{"formula": "orthorhombic germanium monosulfide", "case": "free-standing 2D crystal, 3 monolayers", "measured": "GeS (Pnma): electron affinity = 4.11 eV (photoemission ionisation energy minus band gap)", "xc": "DFT-LDA", "electron affinity [eV]": 3.91}
{"formula": "wurtzite CdSe", "sg": "P63mc", "case": "(10-10) surface, 3.8 Å film", "measured": "CdSe (wurtzite, P63mc): electron affinity = 4.95 eV (300 K)", "xc": "MS2", "electron affinity [eV]": 3.74}
{"formula": "MgZn4S5", "case": "(11-20) film, about 8 Å thick (on the ordered crystal's own axes), with O for the outermost S", "xc": "revPBE", "electron affinity [eV]": 3.62}
{"formula": "Si₂GeSn (112̄0)", "sg": "P3m1", "case": "4.1 Å layer with hydrogen surface passivation", "xc": "r2SCAN meta-GGA", "electron affinity [eV]": 2.86}
{"formula": "HfZrTi₂O₈ (100)", "sg": "I4̄m2", "case": "3.4 Å thick", "xc": "r2SCAN meta-GGA", "electron affinity [eV]": 3.66}
{"formula": "Cu₂InAlO₄ (101̄0)", "sg": "P3̄m1", "case": "13.3 Å thick", "xc": "HSE06 hybrid DFT", "electron affinity [eV]": 3.98}
{"formula": "BiSbSeTe₂", "sg": "R3m", "case": "free-standing 2D crystal, 2 monolayers", "xc": "optB86b-vdW", "remark": "doubtful", "electron affinity [eV]": 4.59}
{"formula": "MgSnI4Br2", "case": "sheet", "xc": "DFT (PBE)", "electron affinity [eV]": 5.31}
{"formula": "moganite (SiO2)", "sg": "C2/c", "case": "(001) surface, 3.4 Å film", "measured": "SiO2 (amorphous): electron affinity = 0.9 eV (298 K)", "xc": "TPSS", "electron affinity [eV]": 3.30}
{"formula": "α-Sn", "sg": "Fd-3m", "case": "(001) surface, 4.9 Å film, hydrogen-capped", "xc": "DFT-LDA", "electron affinity [eV]": 3.75}
{"formula": "CdZnTe₂ (112̄0)", "sg": "P3m1", "case": "9.0 Å thick", "xc": "DFT (PBE)", "electron affinity [eV]": 3.67}
{"formula": "corundum-type In2O3", "sg": "R-3c", "case": "(0001) surface, 4.8 Å film", "measured": "In2O3 (Ia-3): electron affinity = 4.5 eV", "xc": "DFT (PBE)", "electron affinity [eV]": 4.30}